Calculated properties

According to r²SCAN, orthorhombic VCoSi (No. 62) has a volume of 11.8 Å³/atom. In the lab, it shows a volume of 12.23 Å³/atom (293 K, diffraction).
According to LDA, orthorhombic ordered Mg₀.₆Zn₀.₄ (No. 71) has a volume of 18.1 Å³/atom.
According to MACE-MPA-0 (machine-learned potential), Ba6Sr8Ni (R-3) has a volume of 54.5 Å³/atom.
According to r2SCAN+D3(BJ)-ATM, monoclinic BaH₄O₂Br₂ (No. 15) has a volume of 15.8 Å³/atom.